Calculations on Hf4AlC3 [P63/mmc] with r2SCAN yield a heat of formation of -1.02 eV/atom. Calculations on tetragonal Ti2NiCd5 intermetallic [I4/mmm, #139] with LDA yield a DOS within ~0.2 eV of EF of 0.802 states/eV per atom. With vdW-DF-C09, we obtain for orthorhombic Sc4P3S [Cmmm, #65] ((100) in-plane biaxial strain of -1.6%) a V/N of 17.6 Å³/atom. Measurements on SrCuO2 (Cmcm) find an optical gap of 1.42 eV (roughly, for light polarised along the Cu–O chains, at 300 K, by optical absorption and photoreflectance, on a single crystal). Calculations on infinite-layer SrCuO2 [P4/mmm] (+1.5% uniaxial strain along [001]) with r2SCAN yield a theoretical band-gap energy of 0.00 eV. With PBEsol, we obtain for orthorhombic Rb2Pt3S4 (rubidium platinum sulfide) [Fmmm, #69] a longest Rb–X distance (X = first-shell neighbor) of 4.477 angstrom. With r2SCAN, we obtain for cubic SmIr3B (samarium iridium boride) [Pm-3m, #221] (under biaxial strain of +1.5% in the (001) plane, other dimensions fixed) a total magnetic moment per atom of 0.99 Bohr magnetons per atom. With r2SCAN, we obtain for tetragonal In3AlAs2Sb2 [P-4m2, #115] (remark: doubtful: the gap is so narrow that the bands may be inverted) a me* of 0.03 m_0. Calculations on La3B2C2N2 [C2/m] (+1% biaxial strain in the (100) plane) with r2SCAN yield a cell parameter a of 13.02 angstrom, a b-axis length of 3.844 angstrom, a c of 6.746 angstrom, a density of 5.607 g/cm³, a mean distance to the closest neighbouring atom of 1.802 angstrom and a shortest La–X distance (X in the first shell) of 2.575 angstrom. With PBEsol, we obtain for AsNO [I212121] (on the lattice of PNO) a reciprocal of the direction-averaged inverse hole effective mass of 1.673 m_0, a G_Hill of 22.03 GPa, an E_VRH of 60.01 GPa, a polycrystalline Poisson's ratio ν (Hill average) of 0.362 and a longitudinal sound velocity vl (polycrystalline) of 4.697 km s⁻¹. With PET-MAD-S 1.6 (machine-learned potential), we obtain for monoclinic ScInCS [P2/m, #10] (uniaxial strain ε = +1.5% along [001]) a V/N of 16.1 Å³/atom. With PBEsol, we obtain for trigonal KAlSe2O8 [P-3m1, #164] (pressure: 8 GPa) (remark: doubtful) a reciprocal of the direction-averaged inverse hole effective mass of 2.504 m_0. Calculations on tetragonal Cu4Si (copper silicide) [I4/m, #87] (uniaxial strain ε = +1% along [110]) with HSE06 yield a V/N of 12.0 Å³/atom. Calculations on orthorhombic AuAg4In intermetallic [Cmmm, #65] with HLE17 yield a theoretical band-gap energy of 0.00 eV. Calculations on monoclinic SbGa3Se4Te2 [Cm, #8] (uniaxial strain ε = -0.8% along [100]) with HSE06 yield a theoretical minimum direct band gap of 1.802 eV. Calculations on tetragonal SmTeF [P4/nmm, #129] with PBEsol yield a V/N of 21.3 Å³/atom. With PBEsol+DMFT, we obtain for monoclinic ScNb2O6 (scandium niobium oxide) [P21, #4] a largest lasting magnetic moment of any d shell in the paramagnetic regime of 0.218 μB, a largest equal-time local magnetic moment of any d shell of 1.410 μB and a quasiparticle mass enhancement of 1.274. With SevenNet-0+D3(BJ) (machine-learned potential), we obtain for tetragonal Rb3CrO8 (rubidium chromium oxide) [I-42m, #121] a lowest Γ-point phonon frequency excluding acoustic modes (imaginary reported as negative) of 50.11 cm^-1. With HSE06, we obtain for GdSc2ZnN [P4/mmm] (at 2.5 GPa) a V/N of 18.4 Å³/atom. With r2SCAN, we obtain for tetragonal BeCaO2 (beryllium calcium oxide) [I-42d, #122] a bulk modulus B0 of 137 GPa. Calculations on Ba5SSe4 [Immm] with HSE06 yield a theoretical band-gap energy of 2.88 eV. Calculations on tetragonal Hf5S4 (hafnium sulfide) [I4/m, #87] with r2SCAN+SOC (remark: doubtful) yield a DOS within ~0.2 eV of EF of 0.434 states/eV per atom. Calculations on Cs2LiTiCl6 [P-3m1] with r2SCAN yield a total magnetic moment per atom of 0.10 Bohr magnetons per atom. With MEAM (force field), we obtain for L10 NiFe [P4/mmm] (+2.25% uniaxial strain along [110]) a lowest Γ-point phonon frequency excluding acoustic modes (imaginary reported as negative) of 154.1 cm^-1. With HSE06+BSE, we obtain for HgB2GeO6 [R-3] (-2.25% biaxial strain in the (11-20) plane) a refractive index at 589 nm including excitonic effects of 1.982. Calculations on orthorhombic YInIr2O7 (yttrium indium iridium oxide) [Imma, #74] with PBEsol yield a heat of formation of -1.68 eV/atom. With PBEsol, we obtain for cubic Rh7Sn intermetallic [Fm-3m, #225] a heat of formation of -0.13 eV/atom. Measurements on Zn (P63/mmc) find a = 2.65, c = 4.93 Å (hcp) and a density of 7100 kg/m³, or 7.1 g/cm³ (hcp, 293 K). Calculations on hcp zinc with PBEsol yield a cell parameter a of 2.614 angstrom, a c of 4.803 angstrom, a density of 7.641 g/cm³ and a mean distance to the closest neighbouring atom of 2.614 angstrom. With r2SCAN, we obtain for Nb3Co2Rh [Cm] (at 3 GPa) a cell parameter a of 9.418 angstrom, a b-axis length of 5.523 angstrom, a c of 7.221 angstrom, a density of 9.639 g/cm³, a mean distance to the closest neighbouring atom of 2.611 angstrom and a shortest Rh–X distance (X in the first shell) of 2.652 angstrom. With revPBE0, we obtain for trigonal MnPdPtO6 (manganese palladium platinum oxide) [P312, #149] a total magnetic moment per atom of 0.33 Bohr magnetons per atom. With r2SCAN+SOC, we obtain for tetragonal W4MoGe3 (tungsten molybdenum germanide) [I4/mcm, #140] a DOS within ~0.4 eV of EF of 0.565 states/eV per atom. With PET-OMat-S (machine-learned potential), we obtain for tetragonal FeIrPdMn intermetallic [I-4m2, #119] a heat of formation of -0.04 eV/atom. Calculations on C8H5BrN4 [P-1] (at 3 GPa) with LDA yield a theoretical band-gap energy of 2.28 eV.